Computed values

r²SCAN gives the (101) facet of La4Be2Al2O11 (space group C2, monoclinic) an E_surf of 1.3 J m-2. r²SCAN gives Cs2BaZn4Ga4Sb8O32 (space group P-4, tetragonal) (face: (1 2 2)) (remark: with most of the surface rearranged) a contribution of {122} to the surface area of the equilibrium crystal shape (ECS) of 16 %. HSE06 gives Y3SiO5N (space group Cmc21) a calculated E_g of 4.8 eV. r²SCAN gives Ta4Ir2N (space group Fd-3m, cubic) a ρ_calc of 17.74 g/cm³, a ΔE vs. competing phases of 35 meV atom⁻¹, a cohesive energy of the solid of 8.05 eV atom⁻¹ and a N(E_F) of 0.83 per eV per atom. r²SCAN predicts that Mg2Sn5Te8 (space group R-3m, rhombohedral) (remark: the magnetic order is undecided) has a magnetization M of 0.0 μB/atom. r2SCAN+rVV10 predicts that FeW18S35 (space group P3m1, trigonal) (remark: the magnetic order is undecided) has a magnetization M of 0.1 μB/atom. r²SCAN gives V3W (space group Fm-3m, cubic) an atomic volume of 14 Å³/atom. r2SCAN+U predicts that Y7Cu16TaO32 (space group P2) has an atomic volume of 11 Å³/atom. r²SCAN predicts that SnMoO4 (space group P2_13, cubic) has a self-trapping energy E_ST for electrons of 0.91 eV, a self-trapped electron level depth of 1.89 eV and a self-trapping energy of a metal- or metalloid-centered electron polaron of 0.91 eV. r2SCAN+U predicts that Cu2Ni2Mo3O12 (space group Pnma, orthorhombic) (elements: metals) has an energy cost of the most favourable interchange of two atoms of different species of 0.08 eV. r2SCAN+rVV10 predicts that AgHf3Te6 (space group P-31m, trigonal) has a magnetization M of 0.0 μB/atom. r²SCAN predicts that interstitial H in TaNbC2 (space group P63/mmc) has a binding energy for single-H insertion of -0.97 eV, an effective volume of one added hydrogen atom of 2.2 Å3 and a ΔM_tot of the cell on adding one H atom of 0.00 μB. r²SCAN gives Sc2GaAs (space group Cmcm, orthorhombic) a rigidity modulus of 53 GPa and an elastic modulus (E) of 132 GPa. r2SCAN+rVV10 gives Pb13Bi10Te15 (space group Cm, monoclinic) a maximum magnetic moment on an individual atom of 0.28 μB, a volume magnetization μ_0M of 0.02 T, an unsigned degree of spin polarisation at E_F of 27 % and an energy change from FM to the most stable non-FM ordering of 21 meV per magnetic atom. the study of a defect (r2SCAN, against HSE06's band edges) predicts that H in an interstitial position (H_i) in SrAuO2 (space group C2/m, monoclinic) has a mid-gap defect formation energy in the most favourable chemical-potential limit of 1.44 eV. r2SCAN+rVV10 gives C6H5O3N (space group P2_1, monoclinic) a separation between the STH level and the top of the valence band of 1.82 eV and a self-trapping energy E_ST of a hole of 0.85 eV. r2SCAN+rVV10 gives the (010) facet of CaMgSnS4 (space group Pmc2_1, orthorhombic) an E_vac − E_VBM of 6.4 eV. r²SCAN gives Y4RhPd15 (space group P4/mmm) a calculated E_g of 0.0 eV. r²SCAN predicts that Zr3Ru4Al12 (space group P6_3/mmc, hexagonal) has an atomic volume of 16 Å³/atom. r²SCAN predicts that the (110) surface of Ca2Cu2Ga (space group Immm) has an electron work function of 2.5 eV. r²SCAN predicts that Mo2GaB2 (space group Pmmn, orthorhombic) has a r2SCAN full-QHA average linear CTE at room temperature of 7.6 10⁻⁶/K, a fraction of the positive contribution to thermal expansion canceled by modes with negative Grüneisen parameters at room temperature (r2SCAN) of 0.00 %, a min. directional CLTE (r2SCAN, 300 K) of 3.1 10⁻⁶/K and a maximum directional CTE α_max (r2SCAN, 300 K) of 10.7 10⁻⁶/K. HSE06 predicts that Mg3BeGa8Te16 (space group P-4) has a calculated E_g of 2.0 eV. r2SCAN+rVV10 gives KNaZnSiSe4 (space group P4/nbm) a magnetization M of 0.0 μB/atom. r2SCAN+rVV10 predicts that Cs2BaO2 (space group R-3m) has an atomic volume of 27 Å³/atom. r²SCAN gives the (001) facet of BaCuSi (space group Pnma, orthorhombic) an electron work function of 1.9 eV. r²SCAN predicts that Ni3InSnS2 (space group P2/m, monoclinic) has a ρ_calc of 6.96 g/cm³, a ΔE vs. competing phases of 13 meV atom⁻¹, a cohesive energy of the solid of 4.08 eV atom⁻¹ and a N(E_F) of 0.50 per eV per atom. r²SCAN gives a neutral O vacancy (VO) in Ag3In4O8 (space group R-3m, rhombohedral) (O-rich chemical potentials) an E_form of 1.1 eV. r²SCAN gives Sc5Os4In (space group P4/m, tetragonal) a magnetization M of 0.0 μB/atom. r2SCAN+rVV10 gives ZnSbO3F (space group Cm, monoclinic) a ρ_calc of 6.24 g/cm³, a ΔE vs. competing phases of 15 meV atom⁻¹ and a cohesive energy of the solid of 4.21 eV atom⁻¹. PBEsol gives Tl2Te (dithallium telluride) (space group Fm-3m, cubic) a rigidity modulus of 1 GPa and an elastic modulus (E) of 4 GPa. a hybrid's calculation of manganese's light (HSE06 ΔSCF on r2SCAN+U's structure, scaled to measurement) gives Lu2MgO4 (space group Fd-3m, cubic) an emission energy E_em of Mn²⁺ of 2.52 eV. r²SCAN predicts that the (114) facet of FeCoAl2 (space group I4/mmm, tetragonal) has an electron work function of 4.3 eV.